DFT results

C7H9NO2S in P1, No. 1, under an applied pressure of 3 GPa
functional: HSE06+D3
unit-cell edge length a: 4.772 Å
length of lattice vector b: 7.938 Å
unit-cell parameter c: 9.421 Å
ρ: 1.710 g/cm³
mean nearest-neighbour distance: 1.155 Å
shortest bond length from O to its first coordination sphere: 1.426 Å
experimental value: C7H9NO2S (P1): a = 5.156, b = 8.325, c = 9.858 Å (single crystal, 295 K, single-crystal X-ray diffraction, on the paper's own axes)

TiSiC2 in R3m, No. 160
functional: SevenNet-0 (machine-learned potential)
formation enthalpy: -0.25 eV atom⁻¹

Al3FePt2Hf3 in P-62m, No. 189
functional: HSE06
atomic volume: 16.9 Å^3/atom

SnGe2C4Si in Ama2, No. 40
functional: PBEsol
total energy with respect to the I-4-ordered phase: 24.14 meV per atom

C34H22S4 in C2/m, No. 12, under an applied pressure of 1.5 GPa
functional: rVV10
unit-cell edge length a: 10.12 Å
length of lattice vector b: 20.65 Å
unit-cell parameter c: 5.762 Å
ρ: 1.558 g/cm³
mean nearest-neighbour distance: 1.196 Å
shortest bond length from S to its first coordination sphere: 1.760 Å
experimental value: C34H22S4 (C2/m): a = 10.868, b = 20.973, c = 5.946 Å (single crystal, 150 K, single-crystal X-ray diffraction, on the paper's own axes)

AlAs in Cmcm
functional: PBEsol
ρ: 4.677 g/cm³
mean nearest-neighbour distance: 2.618 Å
unit-cell edge length a: 5.258 Å
length of lattice vector b: 5.254 Å
unit-cell parameter c: 5.240 Å
mean distance between the arsenic site and the 5 closest atoms: 2.624 Å
experimental value: AlAs (F-43m): density 3.79 g/cm³ (298 K)

PtRu in P4/mmm, No. 123
functional: LDA
electronic DOS in a window of about ±0.2 eV centered on the Fermi energy: 1.315 states/eV per atom
Fermi velocity averaged over the Fermi surface: 5.117 10⁵ m/s

C5N4 in R3c, No. 161
functional: PET-MAD-S 1.6+D3(BJ) (machine-learned potential)
G_Hill: 8.00 GPa
modulus of elasticity (Hill average): 17.17 GPa
C11: 16.50 GPa
C12: -0.10 GPa
C13: 1.13 GPa
C33: 24.49 GPa

AsTe2 in P-3m1, No. 164
functional: PBEsol
unit-cell edge length a: 4.117 Å
unit-cell parameter c: 5.483 Å
ρ: 6.810 g/cm³
mean nearest-neighbour distance: 2.903 Å

Ag3CsF6 in Cmmm, No. 65
functional: r²SCAN
remark: doubtful
unit-cell parameter c: 3.637 Å

AgCuGeS3 in Cm, No. 8, ε_biax = -2.25% in the (001) plane
functional: SevenNet-l3i5 (machine-learned potential)
atomic volume: 20.3 Å^3/atom

Cu2AgSc2 in I4/mmm, No. 139
functional: r²SCAN
bulk modulus K: 100 GPa

Pd12TiZr3 in P-3m1, No. 164
functional: SevenNet-0 (machine-learned potential)
atomic volume: 16.2 Å^3/atom

HgPd2Sc3 in P4/mmm, No. 123, lattice parameters set to Sc3Cu2Hg values
functional: BEEF-vdW
remark: doubtful
electronic DOS in a window of about ±0.2 eV centered on the Fermi energy: 0.886 states/eV per atom

C7H6N4S in P-1, at 1 GPa
functional: r2SCAN+D4
atomic volume: 10.0 Å^3/atom
experimental value: C7H6N4S (P-1) at ambient pressure: volume 11.13 Å³/atom (100 K, diffraction)

Al5Mn3 in Cmmm, No. 65, +1.5% equibiaxial strain in (001), other strain components zero
functional: PBEsol
mean nearest-neighbour distance: 2.613 Å
shortest bond length from Mn to its first coordination sphere: 2.564 Å
maximum distance from Mn to its first-shell neighbors: 2.768 Å

SrSn2Te3 in P-3m1
functional: PET-OMat-S (machine-learned potential)
atomic volume: 34.9 Å^3/atom

Al4Ni3Pt in Im-3m, No. 229
functional: PBEsol
bulk modulus K: 179 GPa

MgCdTe2 in Cm
functional: mTASK
theoretical minimum vertical band gap: 3.009 eV

La2Sc2HfZrPt4 in C222, +4.5% shear strain between [100] and [001]
functional: PET-MAD-S 1.6 (machine-learned potential)
strain energy per atom: 5.048 meV per atom
τ_shear: 1.539 GPa

Sc2NiIn8 in P4/mmm
functional: HSE06
formation enthalpy: -0.33 eV atom⁻¹

TaMo2VSe8 in P3m1, No. 156, +1.5% [11-20] uniaxial strain
functional: SCAN
theoretical band-gap energy: 0.00 eV

TaWSn2S8 in P3m1, on the lattice of TaWV2S8
functional: r2SCAN+D3(BJ)
mean nearest-neighbour distance: 2.456 Å
mean distance between the tin site and the 6 closest atoms: 2.489 Å

Fe3RhTa4 in P4/mmm, No. 123, strained +0.75% in shear between [100] and [001]
functional: PBEsol
net magnetization: 0.43 μB per atom

C5H5NTe3 in P-1
functional: HISS
theoretical band-gap energy: 1.02 eV

Ga2PdCo2IrMn2 in P-4m2, No. 115, ε_biax = +1.2% in the (001) plane
functional: BEEF-vdW
net magnetization: 1.14 μB per atom

NbVF6 in I4/mmm, -1% biaxial strain in the (110) plane
functional: MACE-MPA-0 (machine-learned potential)
remark: doubtful
strain energy per atom: 2.557 meV per atom
average of the two in-plane principal stresses (tension taken as positive): -2.502 GPa

Cd2AuPtLa in P4/nmm, No. 129
functional: PBEsol
ρ: 11.37 g/cm³
mean nearest-neighbour distance: 2.818 Å
unit-cell edge length a: 4.100 Å
unit-cell parameter c: 13.13 Å
avg. 1NN shell distance (Cd site): 2.804 Å

Ni4PtRuSi6 in Pmm2, No. 25
functional: HSEsol
theoretical band-gap energy: 0.00 eV

FeNi in P4_2/mmc, No. 131, starting symmetry: Pmmm
functional: SevenNet-l3i5 (machine-learned potential)
formation enthalpy: -0.09 eV atom⁻¹

ZrHf2S in Cmcm
functional: PET-OMat-S (machine-learned potential)
bulk modulus K: 119 GPa

Ta5C3P2 in R-3m, No. 166
functional: PET-OMAD-S (machine-learned potential)
atomic volume: 12.8 Å^3/atom